crystal & space group & case & functional & remark & net moment [μB per atom] & measured \\
\hline
Ce2SeH4 & R-3m & - & MGGAC & - & 0.3 & - \\
cubic Sr2FeTaO6 & Fm-3m, cubic & - & AM05 & - & 0.5 & - \\
tetragonal USn & P4/mmm, tetragonal & - & optB88-vdW & - & 1.1 & - \\
tetragonal Lu3Co2Zn & P4/mmm, tetragonal & - & HSE06 hybrid DFT & - & 0.2 & - \\
PuSi & F-43m & - & GAM & not the ground state & 2.8 & PuSi (Pnma): saturation moment per atom = 0.165 μB (saturation magnetisation) \\
cubic TiMn2 & Fd-3m, cubic & tetrahedral spin order & DFT-LDA & - & 0.0 & - \\
HfZr2CrN4 & C2 & on the lattice of HfZr2TiN4 & HSE06 hybrid DFT & - & 0.4 & - \\
CuAgIrBr6 & R3 & -1.2% biaxial strain in the (0001) plane & r2SCAN+D3(BJ) & - & 0.1 & - \\
orthorhombic MgIrRuMnC & Pmmm, orthorhombic & - & HSE06 hybrid DFT & not the ground state & 0.8 & - \\
rhombohedral CdCrF6 & R-3, rhombohedral & - & HSE06 hybrid DFT & - & 0.2 & - \\
α-manganese(II) sulfate & - & shear strain of +1.5% between the [010] and [100] directions & LDA+U & - & 0.8 & - \\
rhombohedral NiB2SiO6 & R-3, rhombohedral & - & HSE06 hybrid DFT & - & 0.2 & - \\
NiPO4 & I41md & - & r2SCAN meta-GGA & - & 0.2 & - \\
cubic NbRuCoGa & F-43m, cubic & - & LAK & - & 0.3 & - \\
tetragonal rutile vanadium dioxide & - & +1.5% uniaxial deformation along [110] & r2SCAN+rVV10 & - & 0.3 & - \\
rhombohedral CsReCl6 & R-3m, rhombohedral & at 2 GPa & DFT-LDA & - & 0.3 & - \\
monoclinic BaCaFeN2 & C2/m, monoclinic & - & GGA-PBEsol & - & 0.4 & - \\
cubic uranium arsenide & Pm-3m, cubic & - & mTASK & - & 1.5 & - \\
rhombohedral Cr3Zn3O8 & R-3m, rhombohedral & constrained to the Mo3Zn3O8 lattice & r2SCAN meta-GGA & - & 0.6 & - \\
monoclinic Zr2ReTe6 & C2/m, monoclinic & - & mBEEF & doubtful & 0.2 & - \\
hexagonal VReSe2Te2 & P-6m2, hexagonal & constrained to the MoReSe2Te2 lattice & DFT-LDA & - & 0.1 & - \\
rhombohedral Co3Pt2Al3 & R-3m, rhombohedral & - & r2SCAN+rVV10 & - & 0.7 & - \\
cubic TiFe4Ir & F-43m, cubic & up-up-down-down spin configuration & LDA (VWN) & - & 0.0 & - \\
monoclinic RuNi2Cu5 & C2/m, monoclinic & - & r2SCAN meta-GGA & - & 0.3 & - \\